Within HSEsol, AgCd₂AlSe₄ in P1, No. 1 (P1 order with 50% unlike pairs) (remark: doubtful: it includes the strain energy of another functional's geometry) is found to have an energy relative to the ordered Cm structure of 0.292 meV per atom.
Within DFT-HSE06, SnGeC₁₀ in P3m1, No. 156 (remark: doubtful: it includes the strain energy of another functional's geometry) is found to have a formation energy of 0.9 eV/atom.
Within DFT-r2SCAN, NiAs-type niobium monosulfide (at 5 GPa) is found to have an average volume per atom of 15 Å^3/atom. In the lab, NbS (P63/mmc) at ambient pressure shows a volume of 15.42 Å³/atom (diffraction).
C₂H₇N₃O₂ in P1̄, No. 2 (+1.2% biaxial strain in the (010) plane) was studied in HSE06+D3, where its calculated band gap equals 5.2 eV.
Within r2SCAN+D3(BJ), HfSn3S4Se2Te2 in Cm (-2.4% biaxial strain in the (001) plane, other dimensions held) is found to have an electronic density of states near the Fermi level (within about 0.4 eV) of 0.196 states/eV per atom, a strain-induced change in total energy of 7.518 meV per atom and an average of the two in-plane principal stresses (tension taken as positive) of -1.974 GPa.
Within PET-OMat-S (machine-learned potential), Ni3Ag2Cu2 in C2/m is found to have a lowest zone-center optical phonon frequency (negative if imaginary) of 104.4 1/cm.
Within SOGGA, ScCr₂Ge₂ in I4/mmm, No. 139 (-1% biaxial strain in the (001) plane) is found to have a net spin moment of 0.0 μ_B/atom.
Within DFT-r2SCAN, BaSr₂ZnTe₄ in P2/m, No. 10 is found to have an average volume per atom of 37 Å^3/atom.